Simulation summary

Task: estimate the r2SCAN result for Ag2V3S6Te (#189).
Answer: cell parameter a 5.532 Å, lattice constant c 8.038 Å, volumetric mass density 5.368 g/cc and average nearest-neighbor distance 2.399 Å
When it is measured, a = 5.535, c = 8.025 Å (293 K, X-ray diffraction).

Q: What does LDA give for Au3Sn (P-6m2)?
A: The cell parameter a is 3.007 Å, the lattice constant c is 9.459 Å, the volumetric mass density is 15.91 g/cc and the average nearest-neighbor distance is 2.895 Å.

Q: What does PBEsol give for BaSrBi6 (#123)?
A: The cell parameter a is 5.006 Å, the lattice constant c is 10.18 Å, the volumetric mass density is 9.625 g/cc, the average nearest-neighbor distance is 3.534 Å, the d_min(Sr–first shell) is 3.532 Å and the maximum distance from Sr to its first-shell neighbors is 3.540 Å.

Task: estimate the PBEsol result for FeNiO2 (#12).
Answer: cell parameter a 5.349 Å, b 2.842 Å, lattice constant c 4.990 Å, volumetric mass density 6.703 g/cc, average nearest-neighbor distance 2.063 Å and angle β between the conventional lattice vectors a and c 106.8 degrees

Task: estimate the PBE result for HfMoN2 (#187) (-4.5% isotropic strain within the (0001) plane).
Answer: cell parameter a 3.475 Å, lattice constant c 4.572 Å, volumetric mass density 10.50 g/cc, average nearest-neighbor distance 2.006 Å, d_min(N–first shell) 2.006 Å and maximum distance from N to its first-shell neighbors 2.286 Å

Q: What does PBEsol give for Sn2GeSiO8 (Cmmm) (-2.4% uniaxial strain along [001])?
A: The cell parameter a is 6.431 Å, the b is 6.525 Å, the lattice constant c is 5.878 Å, the volumetric mass density is 6.276 g/cc, the average nearest-neighbor distance is 1.862 Å and the d_min(Ge–first shell) is 1.872 Å.

Q: What does r2SCAN give for AlInGa6Sb6As2 (Imm2) (-2.4% uniaxial strain along [010])?
A: The cell parameter a is 8.620 Å, the b is 8.403 Å, the lattice constant c is 12.31 Å, the volumetric mass density is 5.367 g/cc, the average nearest-neighbor distance is 2.582 Å and the d_min(Sb–first shell) is 2.617 Å.

Task: estimate the PBE result for CaZrRh2In10 (#47) (-3.6% uniaxial deformation along [001]).
Answer: cell parameter a 4.682 Å, b 7.541 Å, lattice constant c 8.990 Å, volumetric mass density 7.770 g/cc, average nearest-neighbor distance 2.864 Å and d_min(Rh–first shell) 2.712 Å

Task: estimate the PBE result for La2Au2SnAs (#187) (-3% isotropic strain within the (0001) plane).
Answer: cell parameter a 4.530 Å, lattice constant c 8.540 Å, volumetric mass density 9.466 g/cc, average nearest-neighbor distance 2.859 Å, d_min(As–first shell) 2.616 Å and maximum distance from As to its first-shell neighbors 2.616 Å

Q: What does rev-vdW-DF2 give for GeSnO2 (#99)?
A: The cell parameter a is 3.724 Å, the lattice constant c is 4.619 Å, the volumetric mass density is 5.790 g/cc and the average nearest-neighbor distance is 2.136 Å.

Task: estimate the PBE+U result for Eu3Co6Al2 (#229).
Answer: cell parameter a 9.086 Å

Task: estimate the r2SCAN+D3(BJ) result for TaMo3S5Te3 (#6) (+0.8% uniaxial deformation along [100]).
Answer: cell parameter a 5.828 Å, b 3.236 Å, lattice constant c 13.34 Å, volumetric mass density 6.678 g/cc, average nearest-neighbor distance 2.497 Å and d_min(S–first shell) 2.386 Å

Task: estimate the PBE result for YGaAl4N6 (Cm) (-0.5% biaxial strain in the (001) plane).
Answer: cell parameter a 16.98 Å, b 3.229 Å, lattice constant c 5.195 Å, volumetric mass density 4.087 g/cc, average nearest-neighbor distance 1.924 Å and d_min(Y–first shell) 2.136 Å

Q: What does PBEsol give for Cr2AlNbSe6 (R3) (+0.75% biaxial strain in the (0001) plane)?
A: The cell parameter a is 6.404 Å, the lattice constant c is 16.67 Å, the volumetric mass density is 5.870 g/cc, the average nearest-neighbor distance is 2.501 Å, the d_min(Se–first shell) is 2.481 Å and the maximum distance from Se to its first-shell neighbors is 2.634 Å.

Task: estimate the PBE result for Pt5Pd2NiSi8 (#6).
Answer: cell parameter a 5.994 Å, b 3.570 Å, lattice constant c 11.16 Å, volumetric mass density 10.23 g/cc, average nearest-neighbor distance 2.418 Å and angle β between the conventional lattice vectors a and c 90.02 degrees

Q: What does PBEsol give for a 2D sheet of SrZrTe6?
A: The cell parameter a is 4.295 Å, the average nearest-neighbor distance is 3.064 Å, the distance between the outermost atomic planes is 9.159 Å, the d_min(Zr–first shell) is 2.945 Å and the maximum distance from Zr to its first-shell neighbors is 3.178 Å.

Task: estimate the PBE+U result for CaNi4O7 (C2/c).
Answer: cell parameter a 13.50 Å, b 9.600 Å, lattice constant c 5.235 Å and angle β between the conventional lattice vectors a and c 111.5 degrees

Task: estimate the PBE result for Zr2Cr3Ru (P63/mmc).
Answer: cell parameter a 4.994 Å and lattice constant c 8.590 Å

Q: What does PBEsol give for InGaTe2 (#23)?
A: The cell parameter a is 6.829 Å, the b is 8.106 Å, the lattice constant c is 8.150 Å, the volumetric mass density is 6.474 g/cc, the average nearest-neighbor distance is 2.861 Å and the d_min(In–first shell) is 2.810 Å.

Task: estimate the PBE result for wurtzite CdTe (-1.5% uniaxial deformation along [0001]).
Answer: cell parameter a 4.695 Å, lattice constant c 7.551 Å, volumetric mass density 5.529 g/cc, average nearest-neighbor distance 2.856 Å, d_min(Te–first shell) 2.856 Å and maximum distance from Te to its first-shell neighbors 2.862 Å
Measurements on unstrained CdTe (wurtzite, P63mc) find a = 4.58, c = 7.5 Å and a density of 5.9 g/cm³ (300 K).

Q: What does rev-vdW-DF2 give for PtSnV2Se8 (#156) (+1% isotropic strain within the (0001) plane)?
A: The cell parameter a is 3.684 Å, the lattice constant c is 22.75 Å, the volumetric mass density is 6.505 g/cc, the average nearest-neighbor distance is 2.580 Å, the d_min(Se–first shell) is 2.514 Å and the maximum distance from Se to its first-shell neighbors is 2.702 Å.

Task: estimate the r2SCAN result for LaZn2 (#74) (+1.6% isotropic strain within the (001) plane).
Answer: cell parameter a 4.748 Å, b 7.744 Å, lattice constant c 7.257 Å, volumetric mass density 6.713 g/cc, average nearest-neighbor distance 2.769 Å and d_min(La–first shell) 3.150 Å
Experiment gives LaZn2 (Imma) a = 4.689, b = 7.638, c = 7.593 Å (diffraction, on the paper's own axes).

Q: What does r2SCAN give for Mo3AlC2 (P63/mmc) (+1.2% biaxial strain in the (0001) plane)?
A: The cell parameter a is 3.085 Å, the lattice constant c is 18.33 Å, the volumetric mass density is 7.447 g/cc, the average nearest-neighbor distance is 2.233 Å, the d_min(Mo–first shell) is 2.094 Å and the maximum distance from Mo to its first-shell neighbors is 2.202 Å.

Q: What does PBE give for CuGaSTe (#24) (-0.8% isotropic strain within the (010) plane)?
A: The cell parameter a is 5.663 Å, the b is 5.818 Å, the lattice constant c is 11.34 Å, the volumetric mass density is 5.210 g/cc, the average nearest-neighbor distance is 2.415 Å and the d_min(Te–first shell) is 2.591 Å.